Computed values

NbNiCu₂ (space group P4mm); r2SCAN+rVV10; volume per atom: 12.7 Å3/atom
Sc₂Te₃ (space group C2/c), at p = 2 GPa; HSE06; volume per atom: 28.7 Å3/atom; vs experiment: Sc2Te3 (Fddd) at ambient pressure: volume 29.41 Å³/atom (298 K, diffraction)
W₃MoS₃Se₅ (space group P3m1); r2SCAN+rVV10; volume per atom: 19.7 Å3/atom
LiAg3I4 (space group I-42m), +3% biaxial strain in the (001) plane; r2SCAN; volume per atom: 35.1 Å3/atom
BaLaNO (space group R3m), under biaxial strain of +1% in the (10-10) plane; PBEsol+D4; volume per atom: 19.3 Å3/atom
Co4PtNi (space group P6/mmm), at 3 GPa; r2SCAN+rVV10; volume per atom: 11.5 Å3/atom
Ga₅NP₃As (space group R3m); MACE-MPA-0 (machine-learned potential); volume per atom: 19.5 Å3/atom
SiC (space group C2/m), -3.6% uniaxial strain along [100]; r2SCAN; volume per atom: 10.5 Å3/atom; vs experiment: unstrained SiC (51-layer polytype, R3m): volume 10.34 Å³/atom (diffraction)
Pb2SnS2Te (space group P-3m1), +2.4% uniaxial strain along [0001]; PET-OMAD-S (machine-learned potential); volume per atom: 27.5 Å3/atom
cubic perovskite SrSiO₃, uniaxial [110] strain of -1.6%; PBEsol; volume per atom: 9.7 Å3/atom; vs experiment: unstrained SrSiO3 (C2/c): volume 14.87 Å³/atom (293 K, diffraction)
Y₂Ag₂Te (space group Amm2); HSE06; volume per atom: 26.7 Å3/atom
K2GeBr4 (space group C2/m), -0.5% biaxial strain in the (001) plane; BEEF-vdW; volume per atom: 34.0 Å3/atom